Cs3CuSiSe4 in Cm, No. 8 by r2SCAN => volume per atom 35 A^3/atom
HgS in Pnma, No. 62 by r2SCAN => volume per atom 26 A^3/atom [measured: HgS (F-43m): volume 25.05 Å³/atom (diffraction)]
Mg2NbO2F3 in P2/m, No. 10 by r2SCAN => volume per atom 11 A^3/atom
Sr4CrTiV2O12 in Cmmm, No. 65 by r2SCAN+U => volume per atom 12 A^3/atom
Mg9HfV3O14 in Pm by r2SCAN+U => volume per atom 10 A^3/atom
Ho5YN4 in P-3m1, No. 164 by r2SCAN => volume per atom 18 A^3/atom
SrZn(CN2)2 in Ccce, No. 68 by HSEsol => volume per atom 12 A^3/atom
Li2CrO3 in Fddd, No. 70 by r2SCAN+U => volume per atom 8 A^3/atom
SnC2NH8I3 in P1, No. 1 by optB86b-vdW => volume per atom 17 A^3/atom
LiScO2 in Pnma, No. 62 by r2SCAN+rVV10 => volume per atom 10 A^3/atom
BeGaBO4 in R3, No. 146 by r2SCAN => volume per atom 9 A^3/atom
Sn4O7 in P21/c, No. 14 by r2SCAN => volume per atom 13 A^3/atom